Computed values

| Formula | Space group | Functional | Result | measured |
|---|---|---|---|---|
| Co3Ge2Ti2 | R3m, rhombohedral | r2SCAN | occupation n_4p per Ge atom 3.3; DOS-weighted average of E − EF over occupied Ge 4p states -3.86 eV | - |
| RbSnClF2 | Cm | r2SCAN+rVV10 | DOS effective mass md* of the conduction band 1.0 mₑ; effective conduction band density of states (300 K) 2.5e+19 cm⁻³; energy of the next conduction band above the lowest one 1.86 eV; effective mass of holes 2.0 mₑ; hole density-of-states effective mass 2.3 mₑ; VB effective density of states at 300 K 8.7e+19 cm⁻³ | - |
| Ag2RaSe4Sn | I222, orthorhombic | r2SCAN+rVV10 | average volume per atom 28.8 Å³ per atom | - |
| Ca2MoN3 | P-1 | r2SCAN | bulk modulus K 98 GPa | - |
| K-form Cl8N4P4 | - | r2SCAN+rVV10 | average volume per atom 20.9 Å³ per atom | Cl8N4P4 (Pnma): volume = 23.65 Å³/atom (diffraction) |
| Mo2Nd2O7 | I4_1/a, tetragonal | r2SCAN+U | VB effective density of states at 300 K 1.8e+20 cm⁻³; energy separation to the next valence band of the same spin 0.03 eV; energy spacing ΔE between the α- and β-spin valence-band tops 2.08 eV | - |
| Sn5Sr5Zn2 | C2/m, monoclinic | r2SCAN | absorption cross section per particle volume (C_abs/V) for a small sphere immersed in water, 400 to 700 nm 24 μm²/μm³; absorption cross section per particle volume (C_abs/V) for a small sphere immersed in water, 700 to 1350 nm 6.2 μm²/μm³ | - |
| Ba3Bi3In8 | Immm, orthorhombic | r2SCAN+rVV10 | unscreened Drude ħω_p 3.49 eV; lowest bare plasma energy over all polarisations 2.28 eV; first (lowest) plasmon energy 10.61 eV; plasmonic quality factor −ε1/ε2 at 633 nm 0.39; αs (opaque sample) 35 %; daylight transmission at 10 nm thickness 22 % | - |